Computed values

[r²SCAN+SOC] Ti3C2Ta (space group P63/mmc, No. 194): volume per atom = 13.0 Å³/atom
[HSE] beta-MoB2: volume per atom = 9.0 Å³/atom [experimental value: MoB2 (P6/mmm): volume = 8.27 Å³/atom (diffraction)]
[r²SCAN] ZrTiGe2O8 (space group I-4, No. 82): volume per atom = 10.0 Å³/atom
[r²SCAN+SOC] RePt8 (space group I4/mmm, No. 139): formation energy per atom = -0.03 eV/atom
[GW (G₀W₀@HSE06)] K2ScInO4 (space group P2/m, No. 10), on the lattice of K2TlInO4: calculated bandgap = 4.66 eV
[DFT-LDA] Al2Se5 (space group I4/m, No. 87): formation energy per atom = -0.57 eV/atom
[r²SCAN] CaAl3Zn (space group I4mm, No. 107): density of electronic states g(E) within roughly 0.2 eV on either side of the Fermi level = 0.195 states/eV per atom, ħω_p (directional average) = 4.793 eV, in-plane Drude plasma frequency = 5.593 eV, Drude plasma energy ħω_p along the c axis = 2.518 eV, directionally averaged resistivity–mean free path product = 20.56 10⁻¹⁶ Ω m², in-plane ρ_0 × λ (⊥ c) = 15.32 10⁻¹⁶ Ω m²
[SevenNet-0 (machine-learned potential)] Ca4RuN4 (space group P-1, No. 2): volume per atom = 15.9 Å³/atom
[OFR2] AgZn5 (space group P-62m, No. 189): density of electronic states g(E) within roughly 0.4 eV on either side of the Fermi level = 0.179 states/eV per atom
[HSE] SrCaTe2 (space group R3m): calculated smallest direct gap = 3.153 eV
[HSE] NiCuSn4 (space group P4/mmm, No. 123): volume per atom = 21.2 Å³/atom
[r²SCAN+D4] ordered Rb2S0.5Se0.5 (space group P4/mmm, No. 123) (remark: without LO-TO splitting): highest-frequency Γ mode without LO–TO splitting = 161 cm-1
[mTASK] SiGeCl4 (space group Pmn21), +2% biaxial strain in the (100) plane: calculated smallest direct gap = 3.254 eV
[CHGNet 0.3.0 (machine-learned potential)] NaLiCuPS4 (space group I-4, No. 82): volume per atom = 20.3 Å³/atom
[TASK] Sn2Ge2Se3Te (space group Pm, No. 6), +4.5% uniaxial strain along [010], other dimensions held: calculated bandgap = 1.26 eV
[GGA-PBEsol] MgCd3S2Se2 (space group R3m, No. 160), at 6 GPa (remark: doubtful): ⟨ε_∞⟩ = 6.321, static refractive index n(0) averaged over directions = 2.514
[DFT-LDA] Mg2Zn2SSe3 (space group P3m1, No. 156), +1% uniaxial strain along [11-20]: calculated bandgap = 1.34 eV
[GGA-PBEsol] LaCoAl5 (space group P4/mmm, No. 123), at 6 GPa (remark: without LO-TO splitting): highest-frequency Γ mode without LO–TO splitting = 397 cm-1
[N12] SrIrGe3 (space group I4mm, No. 107): formation energy per atom = -0.53 eV/atom
[r²SCAN] chalcopyrite AgGaS2 (remark: without LO-TO splitting): highest-frequency Γ mode without LO–TO splitting = 359 cm-1 [experimental value: highest zone-centre phonon = 368 cm⁻¹ (a transverse E mode)]
[rVV10] Cd4SbAs3Br4 (space group Cm, No. 8): elastic-constant Debye temperature T_D = 159.2 K
[MS-PBEl] Hf2RuNi (space group P4/mmm, No. 123): density of electronic states g(E) within roughly 0.2 eV on either side of the Fermi level = 0.692 states/eV per atom, average electron speed at the Fermi level = 4.119 10⁵ m/s
[r²SCAN-L] YAlN2 (space group P2/m, No. 10): m_e* = 0.36 m₀
[r²SCAN] CsNaHgTe2 (space group I-4m2, No. 119) (remark: without LO-TO splitting): highest-frequency Γ mode without LO–TO splitting = 197 cm-1
[HSE06+D3(BJ)] Sn3SeS5 (space group R3): m_e* = 0.36 m₀
[PET-OMAD-S (machine-learned potential)] PbSn4SeTe4 (space group I4mm, No. 107): volume per atom = 30.6 Å³/atom
[GGA-PBEsol] CdAlSbSe (space group R3m, No. 160), -2.4% biaxial strain in the (0001) plane: calculated smallest direct gap = 0.304 eV
[HSE] PbCdSnS3 (space group P3m1), +0.75% biaxial strain in the (0001) plane: relative change in the (0001) interplanar spacing = -0.762 %
[GGA-PBEsol] CaGeC (space group P4/nmm, No. 129): calculated bandgap = 0.00 eV
[GGA-PBEsol] delafossite AgAlO2 (space group R-3m, No. 166) (remark: without LO-TO splitting): highest-frequency Γ mode without LO–TO splitting = 695 cm-1 [experimental value: highest zone-centre phonon = 711 cm⁻¹ (3-layer polytype, powder, Raman)]
[TM] zinc-blende InP (space group F-43m, No. 216), +3.6% shear strain between [001] and [110]: calculated smallest direct gap = 0.723 eV [experimental value: unstrained InP (sphalerite, F-43m): band gap = 1.35 eV (at Γ)]
[HLE17] KSbTe2 (space group R-3m, No. 166) (remark: doubtful): hole conductivity effective mass (directional harmonic mean) = 1.337 m₀